DFT results

## Co₂CS (Pmn2₁)
PET-OMat-S (machine-learned potential) results
bulk modulus: 163 GPa

## ScYO₃ (R-3)
HSE06 results
calculated band gap: 6.29 eV
measured: ScYO3 (amorphous): band gap = 6.0 eV (film)

## WSSe (R3m)
PBE0@PBE results
calculated smallest direct gap: 3.038 eV
measured: WSSe (alloy, P63/mmc): optical gap = 1.77 eV (1 layer, micro-photoluminescence peak)

## VW (R-3m)
PBE results
density of states within about 0.2 eV of the Fermi level: 1.113 states/eV per atom
mean Fermi velocity: 4.473 10⁵ m/s
energy relative to the Cmmm structure: 365.6 meV/atom

## VTaO₄ (Cmc2₁)
PBE results
formation energy: -2.44 eV per atom

## cerium monoxide (Fm-3m)
PET-OMat-S (machine-learned potential) results
remark: without LO-TO splitting
highest zone-center phonon frequency: 374 cm⁻¹

## face-centered cubic elemental ruthenium
r2SCAN results
bulk modulus: 333 GPa
measured: Ru (hcp, P63/mmc): bulk modulus = 327 GPa

## ordered Cs₀.₅Rb₀.₅Cl₀.₅I₀.₅ (P4mm), -3.6% biaxial strain in the (001) plane
LDA results
calculated band gap: 3.76 eV